Computed values

formula, space group, case, functional, remark, result, expt.
anatase HfO2, I4_1/amd, -, PBEsol, -, theoretical smallest direct gap 4.644 eV, HfO2 (phase not stated): smallest direct gap 5.9 eV
sodium manganese bismuth oxide Na3Mn2BiO6, C2, under biaxial strain of +1.5% in the (001) plane, PBEsol, -, theoretical smallest direct gap 1.197 eV, -
MgLi8, I4/mmm, -, PET-OMAD-S (machine-learned potential), doubtful: it relaxed to a cell whose proportions differ from the given one's by over 8%, lowest optical phonon at the zone centre (negative if imaginary) 145.1 cm⁻¹, -
AgFe2SbTe4, I-42m, -, PBEsol, not the ground state, elastic constant C13 35.21 GPa; elastic constant C33 51.09 GPa; elastic constant C44 8.92 GPa; largest spin moment on one atom 2.605 μB; Poisson's ratio (Hill average) 0.389; longitudinal speed of sound in a polycrystal 2.961 km/s, -
CaMg6La, P-6m2, -, PBEsol+U, -, lowest optical phonon at the zone centre (negative if imaginary) 52.40 cm⁻¹, -
SiO2, P6_322, uniaxial strain ε = -1.6% along [0001], PBEsol, -, volume 16.0 Å³/atom, unstrained SiO2 (P3221): volume 12.57 Å³/atom (diffraction)
CoIn2GeO6, R3, -, CHGNet 0.3.0 (machine-learned potential), -, shear modulus (Hill average) 32.27 GPa; Young's modulus (Hill average) 86.00 GPa; elastic constant C11 194.2 GPa; elastic constant C12 107.3 GPa; elastic constant C13 45.10 GPa; elastic constant C33 85.99 GPa, -
intermetallic Fe2Mn, Immm, -, v2-sregTM, not the ground state; doubtful, magnetic moment 0.68 μB/atom, -
barium gold copper phosphide Ba2AuCuP2, P-6m2, 6 GPa, HSEsol, -, theoretical band gap 0.00 eV, -
Cd2Hg2ZnSe5, I-4m2, -, PET-OMAD-S (machine-learned potential), -, formation energy -0.43 eV/atom, -
intermetallic MnFeCoNi, I-4m2, -, MACE-MPA-0 (machine-learned potential), -, volume 11.5 Å³/atom, -
La2YBiO4Te2, Amm2, uniaxial strain ε = -3% along [010], HSE06, -, theoretical smallest direct gap 1.963 eV, -